First-principles data

According to PET-MAD-S 1.6 (machine-learned potential), GeSi7 (space group R3) (shear strain of +3.38% between the [1-100] and [0001] directions) has an energy relative to the unstrained structure of 4.124 meV/atom and a σ_shear of 2.098 GPa. According to LAK, ZrSi3O8 (space group Immm) has a conduction-band effective mass of 1.00 m_e. At the PBE level, CrTiN2 (space group P4/mmm) shows a magnetic moment of 0.60 μB/atom. According to r2SCAN, Hf2NbN3 (space group I4/mmm) (ε_[001] = -2.4%, uniaxial) has an average transverse strain of 0.397 %. At the SevenNet-l3i5+D3(BJ) (machine-learned potential) level, GeO2 (space group I4_1/amd) shows a relative energy E_rel (reference: C2/c structure) of -17.15 meV/atom. According to LDA, WCrAl10 (space group P312) has a mean atomic volume of 14.4 Å3/atom. At the PBE+U level, La2FeCoO6 (space group P2_1/c) shows a mean atomic volume of 12.3 Å3/atom. At the PBE level, zinc blende CrSe shows a calculated E_gap of 0.00 eV. According to PBEsol, Ag3Cd (space group P6_3/mmc) (ε_[11-20] = +1%, uniaxial) has an average transverse strain of -0.363 %. According to PBEsol, YSc2GaN4 (space group R-3m) (using the YSc2InN4 cell parameters) has a calculated E_gap of 0.50 eV. At the LDA level, Pt3PdGeSi3 (space group Pm) shows a mean atomic volume of 14.9 Å3/atom. According to PBE, a 2D slab of Hf3ZrSe4Te4 (in-plane strain: -3%, biaxial) has an energy relative to the unstrained structure of 19.09 meV/atom and a mean normal membrane stress (tension positive) of -2.492 N/m. At the PBE level, Tl5RbCl5Br (space group Pmmm) (remark: doubtful) shows a conduction-band effective mass of 0.38 m_e. At the HSE06 level, omeiite (OsAs2) (space group Pnnm) shows a calculated smallest valence-to-conduction band gap at the same k-point of 1.627 eV. At the PBEsol level, PbHg3S4 (space group R3m) shows a theoretical density of 7.069 g/cc, a mean nearest-neighbor separation of 2.576 Å, a lattice parameter a of 4.196 Å, a unit cell dimension c of 43.32 Å and a ⟨dNN⟩ (Hg site, 4-fold coordination) of 2.556 Å. In experiments on GaN (F-43m), the band gap is 3.3 eV (zincblende, direct). According to r2SCAN+D3(BJ), zinc-blende GaN (space group F-43m) has a calculated smallest valence-to-conduction band gap at the same k-point of 2.096 eV. According to AM05, RuFe3C4 (space group R3) (ε_biax = -1.5% in the (11-20) plane) (remark: doubtful: the gap is so narrow that the bands may be inverted) has a conduction-band effective mass of 1.35 m_e. Measurements on Co (Fm-3m) find a C11 of 225 GPa (298 K) and a C12 of 160 GPa (298 K). Measurements on Co (cubic close-packed (fcc), nanocrystalline, Fm-3m) find an ordered moment of 1.8 μB (film, 21.6 nm, for Co, 300 K, SQUID magnetometry). At the AM05 level, Co (space group Fm-3m) shows a density of states at the Fermi level of 1.189 states/eV per atom, an average electron speed at the Fermi level of 3.701 10⁵ m/s, a spin polarization P close to the Fermi level of -74.36 %, an elastic constant C11 of 320.2 GPa, an elastic constant C12 of 190.6 GPa and a maximum atom-resolved spin moment of 1.587 Bohr magnetons. When MgAl2O4 (Fd-3m) is measured, the bulk modulus is 197.9 GPa (spinel, 298 K, adiabatic). According to rigid-ion Morse (force field), MgAl2O4 spinel (space group Fd-3m) has a bulk modulus K of 210 GPa. According to PBE, CaMg2N2 (space group P-3m1) has a lowest ω_opt(Γ) (< 0 if imaginary) of 178.2 cm^-1. According to PBE+D3(BJ), Ge3C5 (space group P-43m) has a calculated smallest valence-to-conduction band gap at the same k-point of 1.698 eV. In the lab, unstrained NaRuO2 (R-3m) shows a = 3.018, c = 16.493 Å (diffraction). At the PBE level, NaRuO2 (space group R-3m) (ε_[0001] = -1.5%, uniaxial) shows a lattice parameter a of 3.118 Å, a unit cell dimension c of 15.74 Å, a theoretical density of 5.866 g/cc, a mean nearest-neighbor separation of 2.167 Å, a d_min(O–first shell) of 2.098 Å and a distance from oxygen to the furthest atom in its first coordination sphere of 2.098 Å. According to MACE-MPA-0 (machine-learned potential), Hf3NbO8 (space group Amm2) has a mean atomic volume of 11.2 Å3/atom. At the SevenNet-l3i5 (machine-learned potential) level, MgCdZn2S4 (space group P3m1) shows a mean atomic volume of 22.4 Å3/atom. According to LDA, Hf2WMoO8 (space group Cmmm) has an enthalpy of formation of -2.96 eV per atom. According to SevenNet-l3i5 (machine-learned potential), BiRuO3 (space group R3c) has an enthalpy of formation of -0.93 eV per atom. According to HSE06, LiF2H (space group R-3m) has a calculated smallest valence-to-conduction band gap at the same k-point of 10.34 eV. According to PBE, SnPb2SiGe4 (space group Amm2) (ε_biax = -1.5% in the (010) plane) has a mean atomic volume of 28.8 Å3/atom. According to SevenNet-0 (machine-learned potential), β-Si3N4 (P63 before optimization) has a relative energy E_rel (reference: P31c structure) of -4.23 meV/atom. At the PBEsol level, SnSiGe2 (space group P63mc) shows an electronic DOS in a window of about ±0.2 eV centered on the Fermi energy of 0.045 states/eV per atom. According to PBE+D3(BJ), WMo2VTe8 (space group Pm) (ε_biax = -0.5% in the (001) plane) has an electronic DOS in a window of about ±0.4 eV centered on the Fermi energy of 0.361 states/eV per atom, an energy relative to the unstrained structure of 0.604 meV/atom and an average in-plane stress (σxx + σyy)/2 (tensile > 0) of -0.826 GPa. At the GFN1-xTB (tight binding) level, Mo2SSe3 (space group P3m1) (ε_biax = +1% in the (0001) plane) (remark: doubtful: it relaxed to a cell whose proportions differ from the given one's by over 8%) shows a mh* (harmonic average over directions) of 1.252 m_e, an energy relative to the unstrained structure of 1.834 meV/atom and an average in-plane stress (σxx + σyy)/2 (tensile > 0) of 1.517 GPa.